First-principles data

| Crystal | Symmetry | measured | Theory | Remark | Magnetic moment [μB/atom] |
|---|---|---|---|---|---|
| NaZnH3 | Pbcm | - | r2SCAN meta-GGA | - | 0.00 |
| lithium vanadium tungsten chloride LiVWCl₆ | R3, no. 146 | - | r²SCAN+U | the magnetic order is undecided | 0.67 |
| platinum silver arsenide Pt₅AgAs | P4/mmm, no. 123 | - | r2SCAN meta-GGA | - | 0.00 |
| BaTlAsO₄ | Pnma, no. 62 | - | HSEsol | - | 0.00 |
| Na2RuO3 | C2/m | - | r2SCAN meta-GGA | - | 0.00 |
| URhGe2 | Immm | saturation moment per atom = 0.192 μB (single crystal, 2 K, SQUID magnetometry) | r2SCAN meta-GGA | - | 0.00 |
| sodium lithium gallium sulfide NaLiGa₂S₄ | I4̄, no. 82 | - | r²SCAN+rVV10 | - | 0.00 |
| MnKOF₂ | I4/mcm, no. 140 | - | r2SCAN meta-GGA | - | 0.00 |
| europium copper phosphide Eu₂Cu₆P₅ | I4/mmm, no. 139 | - | r2SCAN meta-GGA | - | 1.05 |
| cobalt manganese selenide CoMnSe₂ | R3m, no. 160 | - | HSE06+D3 | - | 0.00 |
| titanium ruthenium rhodium arsenide Ti₃Ru₂RhAs₃ | Amm2, no. 38 | - | r2SCAN meta-GGA | - | 0.00 |
| potassium sodium calcium bromide KNaCaBr₄ | Imma, no. 74 | - | r²SCAN+rVV10 | - | 0.00 |
| KV2O2F5 | I4/mmm | - | r²SCAN+rVV10 | - | 0.00 |
| radium manganese oxide Ra₂MnO₄ | Fmm2, no. 42 | - | r²SCAN+rVV10 | - | 0.00 |
| lanthanum gold oxide LaAuO₃ | C2/c, no. 15 | - | HSE06 hybrid DFT | - | 0.00 |
| lithium iron oxide Li₂FeO₃ | C2/m, no. 12 | - | r2SCAN meta-GGA | - | 0.00 |
| CsScSe2 | P63/mmc | - | r²SCAN+rVV10 | - | 0.00 |
| sodium nickel aluminum oxide NaNi₂AlO₆ | C2/m, no. 12 | - | r²SCAN+rVV10 | - | 0.00 |
| strontium lanthanum manganese oxide Sr₃La₂Mn₂O₉ | I4mm, no. 107 | - | r2SCAN meta-GGA | the magnetic order is undecided | 0.50 |
| CuNa₂IO₆ | P2₁/c, no. 14 | - | r2SCAN meta-GGA | - | 0.20 |
| YbSBr | Pmmn | - | r²SCAN+rVV10 | the magnetic order is undecided | 0.00 |
| KCd2InSn | P4/nmm | - | r2SCAN meta-GGA | - | 0.00 |
| scandium nickel boride ScNi₃B₂ | P6/mmm, no. 191 | - | DFT (PBE) | - | 0.00 |
| U-Cu-In compound UCu₄In | F4̄3m, no. 216 | - | DFT (PBE) | - | 0.00 |